formula; symmetry; case; method; remark; result; expt.
calcium chloride (CaCl₂); Fm3̄m, No. 225; -; vdW-DF-cx; -; mass density 2.51 g/cm³; CaCl2 (hydrophilite, Pnnm): density 2.15 g/cm³
InAu₂Gd₂; P4/mbm, No. 127; -; DFT (r2SCAN); -; heat of formation -0.86 eV per atom; -
FeMnTa₂; P4/mmm, No. 123; -; DFT (r2SCAN); -; total magnetic moment per atom 0.22 μ_B/atom; -
Ti₂Ge₃O₁₀; Cm, No. 8; -; DFT (PBEsol); -; mass density 5.34 g/cm³; -
Co4H; P63/mmc; -; DFT (r2SCAN); -; heat of formation 0.06 eV per atom; -
TlLi₂Br₂Cl; P4̄m2, No. 115; -; DFT (r2SCAN); -; "modulus of rigidity 9.4 GPa; elastic modulus 25 GPa"; -
Al₂IrMo; P4/nmm, No. 129; -; DFT (PBE); -; atomic volume 14.7 Å^3/atom; -
Cr₂TlO₄; Fd3̄m, No. 227; -; r2SCAN+U; the magnetic order is undecided; total magnetic moment per atom 0.00 μ_B/atom; -
NiCo₃Mn₂Ge₂; I4̄2d, No. 122; -; DFT (r2SCAN); -; "ΔE vs. competing phases -19 meV per atom; N(EF) 0.20 per eV per atom"; -
Cu₃Ac₃As₄; C2/m, No. 12; -; r2SCAN+rVV10; -; "mass density 8.11 g/cm³; ΔE vs. competing phases 60 meV per atom; cohesive energy of the solid 4.65 eV per atom; N(EF) 0.05 per eV per atom"; -
CuPd2Te2; Cmcm; no spin; DFT (r2SCAN); -; bulk modulus 104 GPa; -
Cs2Bi4OF12; F-43m; -; r2SCAN+rVV10; -; "mass density 5.99 g/cm³; ΔE vs. competing phases 73 meV per atom; cohesive energy of the solid 3.92 eV per atom"; -
TlLi₃F₆; R3, No. 146; -; DFT (r2SCAN); -; total magnetic moment per atom 0.00 μ_B/atom; -
SnAu₂La₂; P4/mbm, No. 127; -; DFT (PBE); -; total magnetic moment per atom 0.00 μ_B/atom; -
YTlF₆; P6̄m2, No. 187; -; optB86b-vdW; -; atomic volume 11.8 Å^3/atom; -
barium rhodate (BaRhO₃); Cmcm, No. 63; -; DFT (r2SCAN); the magnetic order is undecided; total magnetic moment per atom 0.20 μ_B/atom; -
TaAg₂KS₄; I4̄2m, No. 121; -; DFT (r2SCAN); -; atomic volume 25.1 Å^3/atom; -
spinel Cu₂GeO₄; I4₁/amd, No. 141; -; r2SCAN+rVV10; -; heat of formation -1.22 eV per atom; -
uranium mononitride (UN); R3̄m, No. 166; -; DFT (PBEsol); -; ΔE(f → empty bands) in the Hubbard-I limit 3.4 eV; -
Li10N3Br; P-6m2; -; DFT (r2SCAN); -; atomic volume 12.9 Å^3/atom; -
gadolinium borate (GdBO₃); Pnma, No. 62; -; DFT (r2SCAN); -; atomic volume 11.1 Å^3/atom; GdBO3 (P63/mmc): volume 12.60 Å³/atom (diffraction)
Al₂Mg₁₅Ca₂; R3̄m, No. 166; -; DFT (r2SCAN); -; heat of formation -0.01 eV per atom; -
Rb2SnCl6; Fm-3m; -; r2SCAN+rVV10; -; heat of formation -1.83 eV per atom; formation enthalpy -1529 kJ/mol (single crystal, 298 K)
AuNdSb; P6₃/mmc, No. 194; -; DFT (PBE); 4f levels left out; calculated band gap Eg 0.00 eV; -